With PBEsol, we obtain for La3Bi2Se in P-3m1 a mean atomic volume of 32.5 Å^3/atom. Calculations on ordered Mg$_{0.4}$Zn$_{0.6}$S$_{0.2}$Se$_{0.8}$ in No. 160 with HSE06 yield a mean atomic volume of 23.7 Å^3/atom. Calculations on LaFeIrSi$_2$ in No. 119 with r2SCAN+rVV10 yield a mean atomic volume of 16.9 Å^3/atom. With PET-OMAD-S+D3(BJ) (machine-learned potential), we obtain for Cd5S2Se3 in I-4m2 a mean atomic volume of 25.9 Å^3/atom. Calculations on ScPdGa in No. 187 with PBEsol yield a mean atomic volume of 16.9 Å^3/atom. Calculations on InAs in P42/mnm with HSE06 yield a mean atomic volume of 30.0 Å^3/atom. In the lab, InAs (F-43m) shows a volume of 27.79 Å³/atom (diffraction). With HSE06, we obtain for HfTi3Ir2Al16 in I4mm a mean atomic volume of 16.2 Å^3/atom. With PBEsol, we obtain for BaSr3Pd4Te4 in C2 a mean atomic volume of 26.9 Å^3/atom. Calculations on BaCu$_2$P$_2$ in No. 129 with MACE-MPA-0 (machine-learned potential) yield a mean atomic volume of 18.6 Å^3/atom. Calculations on Mg$_2$Cu$_3$P in No. 194 with PET-OMat-S (machine-learned potential) yield a mean atomic volume of 14.3 Å^3/atom. With LDA, we obtain for RbNbI$_6$ in No. 148 a mean atomic volume of 35.9 Å^3/atom. Calculations on Mg2Al2S3Te2 in P-3m1 with HSE06+D3 yield a mean atomic volume of 23.9 Å^3/atom. Calculations on Mg$_2$Ni$_3$P in No. 194 with r²SCAN yield a mean atomic volume of 12.6 Å^3/atom. With EAM (force field), we obtain for Pd$_8$Au in No. 12 a mean atomic volume of 15.0 Å^3/atom. Calculations on uranium nitride chloride in No. 129 with MACE-MPA-0 (machine-learned potential) yield a mean atomic volume of 17.6 Å^3/atom. As measured, UNCl (P4/nmm) has a volume of 17.97 Å³/atom (diffraction). Calculations on Cs$_2$CdAsH in No. 11 with HSE06 yield a mean atomic volume of 35.3 Å^3/atom. With PBEsol, we obtain for Ge$_6$TeSe$_3$S$_2$ in No. 1 a mean atomic volume of 21.9 Å^3/atom. Calculations on LuCuO$_2$ in No. 166 with r²SCAN yield a mean atomic volume of 14.5 Å^3/atom. Calculations on Mg$_2$GaPN$_4$ in No. 31 with HSE06 yield a mean atomic volume of 10.9 Å^3/atom. Calculations on BiSb$_3$ in No. 166 with SCAN yield a mean atomic volume of 31.6 Å^3/atom. Calculations on Zn$_3$In in No. 63 with r²SCAN yield a mean atomic volume of 17.6 Å^3/atom. Calculations on Rh$_4$Ni in No. 71 with r²SCAN yield a mean atomic volume of 13.2 Å^3/atom. Calculations on Ti$_3$Cu$_2$Pb$_3$ in No. 189 with HSE06 yield a mean atomic volume of 18.8 Å^3/atom. With r²SCAN, we obtain for MnFe$_5$Ni$_6$ in No. 12 a mean atomic volume of 11.4 Å^3/atom.